Task: estimate the PBEsol result for ordered Sn<sub>0.125</sub>Ge<sub>0.25</sub>Si<sub>0.625</sub> in #156 (biaxially strained by +1.6% in the (0001) plane).
Answer: volume per atom 22.7 Å³ per atom

Q: What does AM05 give for Sb<sub>5</sub>AlAs<sub>6</sub> in #115 (P = 6 GPa)?
A: The DOS within ~0.4 eV of E<sub>F</sub> is 0.371 states/eV per atom.

Q: What does PBE give for HfMoSi (hafnium molybdenum silicide) in #216?
A: The DOS within ~0.2 eV of E<sub>F</sub> is 0.794 states/eV per atom, the mean Fermi velocity ⟨v<sub>F</sub>⟩ is 2.429 10⁵ m/s, the isotropically averaged Drude plasma energy is 2.692 eV and the mean ρ<sub>0</sub> × λ over crystal directions is 21.61 10⁻¹⁶ Ω m².

Task: estimate the PBE result for Ga4NAs3 in R3m.
Answer: volume per atom 20.7 Å³ per atom

Task: estimate the PBEsol result for the K-Au-In compound KAu<sub>4</sub>In<sub>6</sub> in #187.
Answer: DOS within ~0.4 eV of E<sub>F</sub> 0.325 states/eV per atom

Task: estimate the LDA result for ordered MnGa<sub>0.6</sub>Al<sub>0.4</sub> in #12 (ferromagnetic configuration).
Answer: calculated bandgap energy 0.00 eV

Task: estimate the PBEsol result for ordered Ge<sub>0.625</sub>Si<sub>0.375</sub> in #8.
Answer: lattice parameter a 13.10 angstrom, cell length b 3.953 angstrom, c-axis length 6.843 angstrom, volumetric mass density 4.259 g/cm3, ⟨d<sub>NN</sub>⟩ 2.397 angstrom and cell angle beta (conventional cell) 100.1 °

Q: What does LAK give for ScGaAl2N4 in P-42m (remark: doubtful: it includes the strain energy of another functional's geometry)?
A: The formation energy per atom is -1.33 eV/atom.

Q: What does PBEsol give for BaSnGe<sub>3</sub>O<sub>9</sub> in #188 (biaxially strained by +2.4% in the (10-10) plane)?
A: The average electron effective mass is 0.37 m0.

Task: estimate the PET-OMAD-S+D3(BJ) (machine-learned potential) result for Si<sub>2</sub>N<sub>2</sub>O in #36 (uniaxial strain ε = -1% along [001]).
Answer: volume per atom 11.7 Å³ per atom
Experiment gives unstrained Si2N2O (Cmc21) a volume of 11.82 Å³/atom (diffraction).

Task: estimate the PBE result for AuSbS<sub>2</sub> in #15.
Answer: mean first-shell distance ⟨R⟩ for the Au site 2.665 angstrom

Task: estimate the PET-MAD-S 1.6 (machine-learned potential) result for Al<sub>5</sub>BN<sub>6</sub> in #156.
Answer: volume per atom 9.7 Å³ per atom

Q: What does TPSS give for Lu<sub>2</sub>Se<sub>3</sub> (lutetium selenide) in #167 (remark: doubtful: the result may have an error that comes from the set-up or the analysis)?
A: The hole effective mass m<sub>h</sub>* harmonically averaged over directions is 0.323 m0.

Q: What does PBEsol give for Ta2W3 in Fmmm (+1.2% biaxial strain in the (010) plane)?
A: The volume per atom is 16.5 Å³ per atom.

Task: estimate the PBEsol result for Cs2PtI6 in Fm-3m (on the lattice of Rb2PtI6) (remark: doubtful: the gap is so narrow that the bands may be inverted).
Answer: hole effective mass m<sub>h</sub>* harmonically averaged over directions 0.700 m0

Task: estimate the PBE result for InAlSe<sub>3</sub> (indium aluminum selenide) in #167 (P = 6 GPa).
Answer: volume per atom 21.6 Å³ per atom